cubic MgPtPdSi (space group F-43m, No. 216) | r2SCAN | E_f -0.64 eV per atom
monoclinic vanadium diphosphide (space group C2/m, No. 12) | SCAN | electronic density of states near the Fermi level (within about 0.2 eV) 0.124 states/eV per atom
tetragonal IrGe2 (space group I4/mcm, No. 140) | PET-OMat-S (machine-learned potential) | E_f -0.19 eV per atom
Hf2Zr2CN3 (space group Pmmm) | PET-MAD-S 1.6 (machine-learned potential) | isotropic shear modulus μ (Hill approximation) 148.0 GPa | Young's modulus (Voigt–Reuss–Hill average) 360.8 GPa | Poisson's ratio from the Hill-averaged bulk and shear moduli 0.219 | v_L (polycrystal) 6.364 km s⁻¹ | aggregate shear-wave velocity V_S 3.817 km s⁻¹ | Debye temperature derived from elastic moduli 547.2 K
PbSnSSe (space group R3m), +0.8% uniaxial strain along [1-100] | LDA | energy difference ΔE with respect to the unstrained lattice 0.304 meV atom⁻¹ | uniaxial stress (tension positive) 0.496 GPa
TiPtAu (space group P4/nmm) | PET-MAD-S 1.6 (machine-learned potential) | E_f -0.76 eV per atom
orthorhombic aluminum tetraoxycarbide (space group Cmc21, No. 36), (001) in-plane biaxial strain of -0.5% | r2SCAN+D3(BJ)-ATM | cell volume per atom 12.2 Å3/atom; vs experiment: unstrained Al4CO4 (Cmc21): volume = 12.46 Å³/atom (diffraction)
Mg2PbS3 (space group P-3m1) | PBEsol | E_f -1.13 eV per atom
rhombohedral SrHfF6 (space group R-3m, No. 166) | r2SCAN | cell volume per atom 14.1 Å3/atom; vs experiment: SrHfF6 (P21/c): volume = 15.94 Å³/atom (293 K, diffraction)
Cd5S3Te2 (space group I-4m2) | r2SCAN | unit-cell parameter a 4.383 Å | unit-cell edge length c 30.19 Å | theoretical density 5.231 g/cm^3 | average nearest-neighbor distance ⟨d_NN⟩ 2.642 Å
C15 YNi2, with the same lattice as CmNi2 | TM | electronic density of states near the Fermi level (within about 0.2 eV) 0.513 states/eV per atom | highest spin moment of any atom 0.000 μ_B
rhombohedral BaAu2Ni (space group R-3m, No. 166) | PBEsol | minimum optical phonon frequency ω_min at the Γ point (imaginary modes negative) 56.44 cm⁻¹ | phonon-limited basal-plane resistivity at 300 K 11.85 μΩ·cm | ρ_ph(300 K) along c 67.50 μΩ·cm | λ_ep 0.257 | electronic mean free path ℓ at 300 K 8.905 nm